According to r2SCAN+DMFT at 600 K with a fixed double counting, paramagnetic, Co3Pt5 (space group Cmmm) has a DMFT bandgap E_g in the PM phase of 0.0 eV and a maximum DMFT instantaneous local moment √⟨m_z²⟩ of 1.80 μ_B.
At the DFT (r2SCAN) level, CaFe2Si2 (space group I4/mmm, No. 139) shows a bulk elastic modulus of 93 GPa.
According to DFT (r2SCAN), CaIr3B2 (space group P6/mmm, No. 191) has an atomic volume of 13 A^3/atom.
At the the RPA on formation and cohesion (on r2SCAN's orbitals) level, HfZr2Se6 (space group P-3m1) shows a cohesive energy in the random-phase approximation of 5.10 eV per atom.
According to PBEsol+DMFT at 600 K with a fixed double counting, paramagnetic, GdFe4B (space group P6/mmm, No. 191) has a DMFT bandgap E_g in the PM phase of 0.0 eV, a maximum DMFT instantaneous local moment √⟨m_z²⟩ of 2.35 μ_B and a largest long-time local moment (z component, paramagnetic DMFT) of 1.77 μ_B.
At the hybrid DFT (HSE06) level, LiSn(PO4)(OH) (space group P-1, No. 2) shows a theoretical VBM–CBM gap of 3.9 eV.
According to G₀W₀@r2SCAN, cubic AlN (space group F-43m, No. 216) has a theoretical minimum direct band gap (G0W0+SOC) of 6.32 eV and a theoretical difference between the direct and fundamental band gaps (G0W0+SOC) of 0.97 eV.
According to r2SCAN+rVV10, CuVP2S6 (space group P1, No. 1) has an atomic volume of 20 A^3/atom.
At the DFT (r2SCAN) level, FeZn (space group P4/mmm, No. 123) shows a crystallographic density D_x of 8.04 g/cm³, an energy above the convex hull of competing phases of 10 meV/atom, a cohesion energy of 3.08 eV per atom and a Fermi-level density of states of 0.40 per eV per atom.
According to DFT (r2SCAN), the (001) face of V6O13 (space group C2/m, No. 12) has a work function of 5.2 eV.
At the r2SCAN+rVV10 level, the (010) face of clinohedrite (CaZnSiO4·H2O) shows a surface energy σ of 0.9 J m-2.
At the DFT (r2SCAN) level, the (001) face of ThCo2Sn2 (space group P4/nmm, No. 129) shows a surface energy σ of 1.2 J m-2.
At the DFT (r2SCAN) level, Fe2Be (space group I4/mcm, No. 140) shows an E_f of -0.1 eV per atom.
At the DFT (r2SCAN) level, Tl2HgSnSe4 (space group I-42m) shows a modulus of rigidity of 12 GPa and a Young's modulus (Y) of 32 GPa.
At the DFT (r2SCAN) level, RbScTe2 (space group R-3m) shows an optical dielectric constant calculated with r2SCAN of 6.98.
According to r2SCAN+rVV10, CuAsTe (space group Pnma, No. 62) has an E_f of 0.0 eV per atom.
At the hybrid DFT (HSE06) level, K3Li3P2 (space group P3m1, No. 156) shows a theoretical VBM–CBM gap of 0.4 eV.
At the DFT (r2SCAN) level, CaY2O4 (space group Fd-3m, No. 227) shows an E_f of -3.6 eV per atom.
According to hybrid DFT (HSE06), CuBSeS (space group Cc, No. 9) has a theoretical minimum direct band gap of 2.37 eV.
At the hybrid DFT (HSE06) level, beta-Bi2O3 shows a theoretical minimum direct band gap of 2.68 eV. Experiment gives it a band gap of 2.58 eV (β, tetragonal).
According to r2SCAN+U, BaCoO2 (space group P3121) has a bulk elastic modulus of 91 GPa.
According to DFT (r2SCAN), MnPt2Se6 (space group P-31m, No. 162) has an atomic volume of 23 A^3/atom.
At the DFT (r2SCAN) level, CuMgInTe3 (space group Cm) shows a modulus of rigidity of 18 GPa and a Young's modulus (Y) of 47 GPa.
According to DFT (r2SCAN), 2H-CuScO2 (space group P6_3/mmc, No. 194) has a magnetic moment per atom of 0.0 μB/atom.
At the DFT (r2SCAN) level, Mn5SiC (space group Cmcm, No. 63) shows an atomic volume of 11 A^3/atom. Experiment gives Mn5SiC (Cmc21) a volume of 11.16 Å³/atom (diffraction).
At the the RPA on the bulk modulus (on r2SCAN's orbitals) level, Sc3NiSi3 (space group C2/m, No. 12) shows a B_0 (RPA) of 120 GPa.
According to spin-polarised G₀W₀@r2SCAN, Mg3NiO4 (space group R-3m, No. 166) (start: r²SCAN) has a r²SCAN-based G₀W₀ offset of the lowest unoccupied d level above the conduction band edge of 0.19 eV.
At the DFT (r2SCAN) level, Ag6SiF12 (space group R-3) (remark: the magnetic order is undecided) shows a magnetic moment per atom of 0.1 μB/atom.
According to hybrid DFT (HSE06), Ba2CoO4 (space group Pnma, No. 62) has a theoretical minimum direct band gap of 3.19 eV.
According to DFT (r2SCAN), LiLa2ReO6 (space group P21/c) has a modulus of rigidity of 51 GPa and a Young's modulus (Y) of 132 GPa.
At the r2SCAN+D4 level, C4S2F12 (space group P21/c) shows a crystallographic density D_x of 2.49 g/cm³ and an energy above the convex hull of competing phases of 302 meV/atom.
At the PBEsol+DMFT at 600 K with a fixed double counting, paramagnetic level, CoNb3S6 (space group P6_322, No. 182) shows a DMFT bandgap E_g in the PM phase of 0.0 eV, a DMFT mass enhancement of 2.56, a Sommerfeld coefficient γ per formula unit from DMFT of 44.3 mJ/(mol K²), an instantaneous local moment from dynamical mean-field theory of 1.761 μ_B and a long-time local moment from DMFT of 1.31 μ_B. Measurements on CoNb3S6 (P6322) find a band gap of 0 eV (metallic, no gap).